BiRuTe (space group P2$_{1}$/c) by DFT-r2SCAN → density 10.26 g/cm³, energy above competing phases -20 meV/atom, cohesive energy 3.84 eV/atom
NaTiO(AsO$_{4}$) (space group Cc) by DFT-HSE06 → computed band gap 4.78 eV
C54 TiGe$_{2}$ (space group Fddd) by r2SCAN, from the optical spectrum → plasma energy of the free electrons 5.03 eV
Sn$_{3}$O(PO$_{4}$)F (space group P3) by DFT-HSE06 → computed band gap 3.14 eV; vs experiment: Sn3O(PO4)F (P21/c): band gap 3.62 eV (powder, 295 K, diffuse reflectance)
SrLaOs2N4 (space group P4/mmm) by DFT-r2SCAN → resistivity at 300 K of a square wire 8 nm wide in r2SCAN 10.8 μΩ cm
Hg3SO4 (space group C2) by r2SCAN+rVV10 → formation energy -0.90 eV per atom
ZrAl$_{4}$C$_{4}$ (space group P$\bar{3}$m1) by PBEsol, quasi-harmonic to first order → mean linear thermal expansion at 300 K by PBEsol 6.1 10⁻⁶/K, mean linear thermal expansion from 300 to 1000 K by PBEsol 7.8 10⁻⁶/K, mean Grüneisen parameter at 300 K by PBEsol 1.32
TiCoCuSi (space group F-43m) by r2SCAN+rVV10 → density 6.92 g/cm³, cohesive energy 5.13 eV/atom
SrZnSi (space group P6$_{3}$/mmc) by DFT-r2SCAN → resistivity at 300 K of a square wire 8 nm wide in r2SCAN 111.5 μΩ cm
Tl$_{2}$Te$_{3}$Br (space group Cmcm) by r2SCAN+rVV10 → least plasma energy over polarisations 0.03 eV, share of sunlight that a flat surface absorbs 36 %, plasmonic quality −ε1/ε2 at 633 nm 3.33, reflectance at 633 nm 70 %, contrast of the reflectance between polarisations at 633 nm 66 points
HgHCO$_{3}$ (space group P$\bar{1}$) by the Bethe-Salpeter equation (on r2SCAN's bands) → binding energy of the lowest singlet exciton by the Bethe-Salpeter equation 1.110 eV, height of the first bright exciton above the lowest singlet 0.000 meV, separation of the lowest singlet from the first that isn't dark 0.000 meV, total oscillator strength of the first bright exciton 6.82 per nm³, best-polarised oscillator strength of the first bright exciton 20.5 per nm³, height of the lowest singlet exciton above the lowest triplet 736.3 meV
RaZrO$_{3}$ (space group Pm$\bar{3}$m), temperature: 300 by Boltzmann equation in PET-MAD (on a structure that the potential relaxed and DFT didn't) → free path beyond which half of the heat is carried at 300 K by the Boltzmann equation in a learned potential 5.9 nm
AuFe₃N (space group Pm3̄m, no. 221) by DFT-r2SCAN → spin polarisation of the current 19 %, lowest plasma frequency of any direction 3.32 eV, highest plasma frequency of any direction 3.32 eV, resistivity times mean free path 17.0 10⁻¹⁶ Ω m², resistivity times mean free path, along the best axis 17.0 10⁻¹⁶ Ω m², resistivity times mean free path, along the worst axis 17.0 10⁻¹⁶ Ω m²
KBi (space group P4/mmm) by vdW-DF-cx → computed band gap 0.00 eV
AlSF (space group P$\bar{6}$m2) by DFT-PBE → volume 17.3 Å³ per atom
β-ZrNCl by r2SCAN, without spin-orbit coupling → electron effective mass 0.80 electron masses
RbPSe$_{2}$F$_{2}$ (space group C2/c) by r2SCAN+rVV10 → volume 25.5 Å³ per atom
chalcopyrite ZnSiAs$_{2}$, temperature: 300 by DFT-PBEsol → rise in the lattice thermal conductivity in PBEsol at 300 K with one isotope of each element 3.3 %
Cs4CuAgP2 (space group C2/m) by DFT-r2SCAN → volume 34.1 Å³ per atom
PON (space group P-62c) by DFT-PBEsol → formation energy -1.18 eV per atom; vs experiment: PON (alloy, I-42d): formation enthalpy -371.7 kJ/mol (298 K, high-temperature solution calorimetry in sodium molybdate melt)
RhNb$_{3}$Se$_{6}$ (space group P6$_{3}$22) by DFT-r2SCAN → share of sunlight that a flat surface absorbs 58 %, transmittance of daylight through a film 200 nm thick 0.0 %, ratio of the second-greatest to the greatest of the three principal plasma energies 0.82, reflectance at 555 nm 39 %, plasmonic quality −ε1/ε2 at 555 nm 0.00, contrast of the reflectance between polarisations at 555 nm 9 points
SiBr2 (space group Pnma) by r2SCAN+D4 → density 3.16 g/cm³, energy above competing phases 44 meV/atom
PbMgO$_{3}$ (space group R$\bar{3}$) by DFT-HSE06 → computed band gap 2.54 eV
KAlF$_{4}$ (space group P4/mbm) by DFT-r2SCAN → magnetic moment 0.00 μB per atom
La$_{2}$OsN$_{4}$ (space group I4/mmm) by DFT-r2SCAN → formation energy -0.92 eV per atom
LiBaCl$_{3}$ (space group Ama2) by DFT-r2SCAN → magnetic moment 0.00 μB per atom
Rb3CrN3 (space group C2/m), temperature: 300 by Boltzmann equation in r2SCAN → mean lattice thermal conductivity in r2SCAN at 300 K 1.07 W/(m K)
LiMgRhPd (space group P3m1) by DFT-r2SCAN → magnetic moment 0.00 μB per atom
CdGe$_{2}$O$_{5}$ (space group P$\bar{1}$) by DFT-r2SCAN → volume 11.2 Å³ per atom
S$_{3}$O$_{8}$ (space group P1) by r2SCAN+rVV10 → density 2.13 g/cm³, energy above competing phases 52 meV/atom, cohesive energy 4.00 eV/atom
La$_{2}$SiO$_{4}$Te (space group Pbcm) by r2SCAN, averaged at 300 K → mean hole mass 0.98 mₑ
TeOF2 (space group P21) by DFT-HSE06 → computed least direct gap 5.78 eV